cubic perovskite BaCeO$_{3}$ by HSE06 -> theoretical lowest direct bandgap 4.49 eV; vs experiment: BaCeO3 (Pnma): optical gap = 4.1 eV (at an unstated temperature, by optical absorption spectroscopy)
Ba$_{7}$Cu$_{3}$H$_{17}$ [P6$_{3}$mc] by r2SCAN -> volume per atom 16.6 Å³/atom
LiLaP$_{2}$Se$_{6}$ [R3] by mBJ -> theoretical difference between the lowest direct gap and the fundamental band gap in mBJ 0.00 eV
YNiBN [P4/nmm] by PBE -> formation energy from the elements -1.09 eV per atom
NiScO$_{3}$ [C2/m] by r²SCAN+U -> density ρ 4.30 g/cm3
Li$_{4}$Fe$_{5}$MoO$_{10}$ [P1] by r2SCAN -> formation energy from the elements -1.79 eV per atom
Lu$_{2}$O$_{2}$S [P$\bar{3}$m1] by r2SCAN -> formation energy from the elements -3.44 eV per atom
Ag1 F3 Mn1 [R-3], start: HSE06 by spin-polarised G0W0@HSE06 (with PBE+U's spin-orbit coupling added) -> SOC-corrected G₀W₀ bandgap (HSE06 starting point) 4.63 eV, conduction band edge spin splitting (HSE06+G0W0 with SOC) 0.29 eV
CaIrSi$_{3}$ [I4mm] by r2SCAN -> formation energy from the elements -0.67 eV per atom
V$_{2}$O$_{5}$ [I2$_{1}$3] by r2SCAN -> volume per atom 29.1 Å³/atom; vs experiment: V2O5 (Pmmn): volume = 12.65 Å³/atom (diffraction)
AgCl$_{3}$ [C2] by PBE -> formation energy from the elements -0.26 eV per atom
Cs$_{2}$GeBr$_{2}$Cl$_{2}$ [I4/mmm] by HSE06 -> theoretical lowest direct bandgap 1.76 eV
AcAsSe [P21/m] by r²SCAN+rVV10 -> magnetization M 0.00 μ_B/atom
Pa2MnSi5 [Amm2] by r2SCAN -> density ρ 8.11 g/cm3, E$_{coh}$ per atom 5.33 eV per atom, density of states at the Fermi level 0.644 per eV per atom
La$_{3}$Mg$_{3}$Ag$_{2}$Zn [P$\bar{6}$2m] by PBE -> density ρ 5.42 g/cm3, formation energy with respect to competing phases 3 meV atom⁻¹, E$_{coh}$ per atom 2.87 eV per atom, density of states at the Fermi level 0.95 per eV per atom
FeF$_{2}$·2H$_{2}$O [Immm] by r²SCAN+rVV10 -> density ρ 2.70 g/cm3, formation energy with respect to competing phases 54 meV atom⁻¹, E$_{coh}$ per atom 3.87 eV per atom
Pd$_{5}$Ga$_{3}$ [Pbam] by PBE -> shear modulus μ 36.6 GPa, elastic modulus (E) 101 GPa
Sr$_{2}$Ca$_{2}$Mn$_{3}$O$_{9}$ [Imm2] by r2SCAN -> magnetization M 0.00 μ_B/atom
alpha-CrO(OH) [R3m] by r²SCAN+rVV10 -> density ρ 4.13 g/cm3, formation energy with respect to competing phases 19 meV atom⁻¹, E$_{coh}$ per atom 4.91 eV per atom; vs experiment: CrO(OH) (bracewellite, Pnma): density = 4.47 g/cm³ (single crystal)
LaIr$_{3}$B$_{2}$ [P6/mmm] by PBE -> K$_{0}$ 233 GPa
NbVOBr$_{5}$ [P1] by r²SCAN+rVV10 -> density ρ 4.32 g/cm3, formation energy with respect to competing phases 71 meV atom⁻¹, E$_{coh}$ per atom 4.14 eV per atom
TiNbGa [P63/mmc] by r2SCAN -> density ρ 7.17 g/cm3, formation energy with respect to competing phases -35 meV atom⁻¹, E$_{coh}$ per atom 5.12 eV per atom, density of states at the Fermi level 0.40 per eV per atom
Ba$_{3}$Mn$_{5}$O$_{8}$ [P$\bar{4}$] by r²SCAN+U -> density ρ 5.13 g/cm3, formation energy with respect to competing phases 117 meV atom⁻¹
Cr2CF2 [P-3m1] by r²SCAN+rVV10 -> density ρ 4.85 g/cm3, E$_{coh}$ per atom 5.03 eV per atom